Simulation summary

Within CHGNet 0.3.0 (machine-learned potential), low cristobalite (silicon(IV) oxide) is found to have a volume of 15.5 A^3/atom. Experimentally, SiO2 (P41212) has a volume of 14.11 Å³/atom (10 K, diffraction).

TiNb<sub>3</sub>CN<sub>3</sub> in P3m1 (-3.6% axial strain along [11-20] at fixed cross-section) was studied in MS2, where its density of states within about 0.2 eV of the Fermi energy equals 0.387 states/eV per atom.